{"compound": "Sr₂Ni₃Si₂", "space_group": "#51", "method": "r2SCAN", "n(Ni 3d) per atom summed over filled states": 9.0, "nickel 3d band centre (filled states only, Fermi level at zero) [eV]": -1.95, "n(Si 3p) per atom summed over filled states": 3.6, "silicon 3p band centre (filled states only, Fermi level at zero) [eV]": -2.95}
{"compound": "Sr₂AlSi", "space_group": "#11", "method": "r2SCAN", "Fermi-level DOS projected onto Sr 4d orbitals (per eV per Sr atom)": 0.50, "Fermi-level DOS projected onto Al 3p orbitals (per eV per Al atom)": 0.76, "Fermi-level DOS projected onto Si 3p orbitals (per eV per Si atom)": 0.31}
{"compound": "CsPtNpO₆", "space_group": "#74", "method": "r2SCAN", "principal component of the electric field gradient at the cesium site [×10²¹ V/m²]": -2.41, "electric field gradient asymmetry η at the cesium nucleus": 0.72, "Cs quadrupolar coupling magnitude [MHz]": 0.200, "highest zero-field quadrupole resonance frequency of the Cs nuclei [MHz]": 0.040}
{"compound": "PdCu₂Au₃In₃", "space_group": "#189", "method": "r2SCAN", "wavelength of the dip in R(λ) [nm]": 520, "reflectivity at the dip [%]": 58}
{"compound": "YMnAl", "space_group": "#62", "method": "r2SCAN", "computed Eg [eV]": 0.0}
{"compound": "C₄H₃CuI₂N₂", "space_group": "#14", "method": "r2SCAN + SOC", "spin-orbit-induced spin splitting in the valence band [meV]": 0.00, "coefficient α of the SOC-induced valence-band spin splitting [eV Å]": 0.00, "conduction-electron spin splitting [meV]": 0.00, "conduction-band spin-splitting coefficient α [eV Å]": 0.00}
{"compound": "Sr2CuRuO6", "space_group": "C2/m", "method": "r2SCAN", "magnetic moment per atom [Bohr magnetons per atom]": 0.0}
{"compound": "Ba₃Sn₄Bi", "space_group": "#140", "method": "r2SCAN", "n(Ba 5p) per atom summed over filled states": 6.0, "barium 5p band centre (filled states only, Fermi level at zero) [eV]": -13.64, "n(Sn 5s) per atom summed over filled states": 1.6, "tin 5s band centre (filled states only, Fermi level at zero) [eV]": -6.87, "n(Sn 5p) per atom summed over filled states": 3.0, "n(Bi 6s) per atom summed over filled states": 1.8}
{"compound": "Fe₅Zn₂B₂", "space_group": "#64", "method": "r2SCAN", "principal component of the electric field gradient at the zinc site [×10²¹ V/m²]": 4.22, "electric field gradient asymmetry η at the zinc nucleus": 0.72, "Zn quadrupolar coupling magnitude [MHz]": 12.4, "highest zero-field quadrupole resonance frequency of the Zn nuclei [MHz]": 3.45, "principal component of the electric field gradient at the boron site [×10²¹ V/m²]": -0.07, "electric field gradient asymmetry η at the boron nucleus": 0.06}
{"compound": "LaSc₃Te₆", "space_group": "#11", "method": "r2SCAN+rVV10", "mean Bader charge on lanthanum atoms [e]": 1.69, "mean Bader charge on scandium atoms [e]": 1.69, "mean Bader charge on tellurium atoms [e]": -1.13}
{"compound": "Y₂Be₂GeO₇", "space_group": "#113", "method": "r2SCAN", "electron effective mass in the ab plane [m₀]": 0.51, "electron effective mass along the c axis [m₀]": 0.68}
{"compound": "Ba2Nb5O9", "space_group": "P4/mmm", "method": "r2SCAN", "elastic stiffness C11 [GPa]": 417, "elastic stiffness C12 [GPa]": 96.6, "elastic stiffness C13 [GPa]": 103, "elastic stiffness C33 [GPa]": 317, "elastic stiffness C44 [GPa]": 97.5, "elastic stiffness C66 [GPa]": 110}
{"compound": "SrMgAl2Ge2", "space_group": "P-3m1", "method": "r2SCAN", "R(450 nm) [%]": 61, "R(550 nm) [%]": 60, "R(633 nm) [%]": 57, "R(650 nm) [%]": 56}
{"compound": "Cs3TlCo2Br8", "space_group": "P-3m1", "method": "r2SCAN+U+rVV10", "electron effective mass in the ab plane [m₀]": 20}
{"compound": "MnNi4Si", "space_group": "C2/m", "method": "r2SCAN", "Fermi-level DOS projected onto Mn 3d orbitals (per eV per Mn atom)": 0.31, "Fermi-level DOS projected onto Ni 3d orbitals (per eV per Ni atom)": 0.49, "Fermi-level DOS projected onto Si 3p orbitals (per eV per Si atom)": 0.22}
{"compound": "SrTiSi₂O₇", "space_group": "#5", "method": "r2SCAN", "Si–O nearest-neighbor distance [Å]": 1.60, "Ti–O nearest-neighbor distance [Å]": 1.90, "Sr–O nearest-neighbor distance [Å]": 2.37}
{"compound": "La₂Rh₄InSn₃", "space_group": "#115", "method": "r2SCAN", "interband contribution to ε2 at 3 eV": 8.4, "interband contribution to ε2 at 5 eV": 6.3}
{"compound": "Zr₂NiSb₂", "space_group": "#194", "method": "r2SCAN", "ρ × λ (worst axis) [×10⁻¹⁶ Ω m²]": 61.7}
{"compound": "Ca₅Pt₂Sn", "space_group": "#140", "method": "r2SCAN", "lightness in the CIE L*a*b* color space": 76, "a*": 4, "CIELAB yellow-blue coordinate b*": 2, "CIELAB chroma": 4}
{"compound": "K₂LaAcS₄", "space_group": "#10", "method": "r2SCAN+rVV10", "splitting of the top two valence bands [eV]": 0.00}
{"compound": "Sr11In3Ga4", "space_group": "Fm-3m", "method": "r2SCAN", "formation energy per atom [eV atom⁻¹]": -0.4}
{"compound": "Sc₂HfN₂", "space_group": "#166", "method": "HSE06", "magnitude of the largest Sc magnetic moment within atomic spheres [Bohr magnetons]": 0.14}
{"compound": "SrSeF₆", "space_group": "#225", "method": "r2SCAN", "⟨V_Bader⟩(Sr) [Å^3]": 18.0, "⟨V_Bader⟩(Se) [Å^3]": 9.4, "⟨V_Bader⟩(F) [Å^3]": 17.4}
{"compound": "SrBe₂MnF₈", "space_group": "#12", "method": "r2SCAN+U", "width of the fully spin-polarized energy window below the VBM [eV]": 2.59, "width of the fully spin-polarized energy window above the CBM [eV]": 0.23}
{"compound": "EuNi₂Si₂", "space_group": "#139", "system": "Mössbauer hyperfine parameters of 151Eu", "method": "r2SCAN", "Eu isomer shift relative to EuF₃ [mm/s]": -5.6, "quadrupolar coupling constant at the Eu nucleus [mm/s]": -3.28, "principal component of the electric field gradient at the europium site [×10²¹ V/m²]": -2.61, "electric field gradient asymmetry η at the europium nucleus": 0.06}
{"compound": "Ag₉In₂Sn", "space_group": "#123", "method": "r2SCAN", "remark": "metallic, and in good metals electrons carry most of the heat", "Pugh's ductility index (B/G)": 3.89, "speed of longitudinal sound waves [km s⁻¹]": 3.51, "transverse elastic wave velocity vt [km s⁻¹]": 1.54, "Debye velocity [km s⁻¹]": 1.73, "Debye temperature [K]": 195, "amorphous limit of the lattice thermal conductivity [W/(m K)]": 0.52}
{"compound": "Ti₂CTe₂", "space_group": "#164", "method": "HSE06", "computed Eg [eV]": 0.0}
{"compound": "YIn2GeTe4", "space_group": "P2/m", "method": "r2SCAN+rVV10", "elastic stiffness C11 [GPa]": 73.0, "elastic stiffness C12 [GPa]": 24.6, "elastic stiffness C13 [GPa]": 31.1, "elastic stiffness C22 [GPa]": 72.3, "elastic stiffness C23 [GPa]": 32.8, "elastic stiffness C33 [GPa]": 67.4}
{"compound": "NaLiMgF₄", "space_group": "#74", "method": "r2SCAN", "CBM effective mass [m₀]": 0.64}
{"compound": "AgGaTe2", "space_group": "I-42d", "expt.": "longitudinal speed of sound = 2.99 km/s, Debye temperature = 212 K (chalcopyrite)", "method": "r2SCAN+rVV10", "Pugh's ductility index (B/G)": 2.82, "speed of longitudinal sound waves [km s⁻¹]": 3.49, "transverse elastic wave velocity vt [km s⁻¹]": 1.71, "Debye velocity [km s⁻¹]": 1.92, "Debye temperature [K]": 184, "amorphous limit of the lattice thermal conductivity [W/(m K)]": 0.40}
{"compound": "Gd₃Si₂O₆Cl₅", "space_group": "#12", "method": "HSE06", "computed minimum direct energy gap [eV]": 6.28}
{"compound": "Ba₂EuReO₆", "space_group": "#87", "method": "r2SCAN", "σ_abs/V for a small spherical nanoparticle in water at λ = 400–700 nm [μm²/μm³]": 0.16, "σ_abs/V for a small spherical nanoparticle in water at λ = 700–1350 nm [μm²/μm³]": 16}